Computed values

Task: estimate the HSE06@PBE result for ordered Ga0.8Al0.2As (Imm2, orthorhombic) (-0.75% strain applied along the [100] axis).
Answer: theoretical E_gap 1.45 eV
Experiment gives Ga0.8Al0.2As (alloy, F-43m) a band gap of 1.7 eV (film, host layers of quantum well solar cell).

Task: estimate the DFT (r2SCAN) result for CoAl2 (Cmmm, orthorhombic) (under an applied pressure of 10 GPa).
Answer: theoretical E_gap 0.00 eV

Q: What does hybrid DFT (HSE06) give for a sheet of RbF?
A: The theoretical E_gap is 6.19 eV.

Task: estimate the WC result for CoAg2Cu (Pmm2) (at 9 GPa).
Answer: theoretical E_gap 0.00 eV

Q: What does GW (G0W0 from PBE) give for antifluorite Li2Se (Fm-3m)?
A: The theoretical E_gap is 4.37 eV.

Q: What does DFT-PBEsol give for MoP (P-6m2) (-2.4% biaxial strain in the (0001) plane)?
A: The theoretical E_gap is 0.00 eV.
As measured, unstrained MoP (P-6m2) has a band gap of 0 eV (a metal, no gap).

Task: estimate the WC result for PbZrO3 (Amm2) (+1.6% biaxial strain in the (001) plane).
Answer: theoretical E_gap 2.55 eV

Task: estimate the GW (G0W0 from PBE) result for NaLiS2 (P3m1) (-0.75% biaxial strain in the (0001) plane).
Answer: theoretical E_gap 2.66 eV

Q: What does DFT-PBEsol give for SrHfFe2Ga10 (Pmmm)?
A: The theoretical E_gap is 0.00 eV.

Q: What does DFT-PBE give for Heusler ScAg2In (in the ScAg2Al lattice)?
A: The theoretical E_gap is 0.00 eV.

Q: What does DFT (r2SCAN) give for La5In3 (P63/mcm)?
A: The theoretical E_gap is 0.00 eV.

Task: estimate the DFT-PBE result for SrCaCu2Sb2 (P-3m1, trigonal) (-2% strain applied along the [0001] axis).
Answer: theoretical E_gap 0.00 eV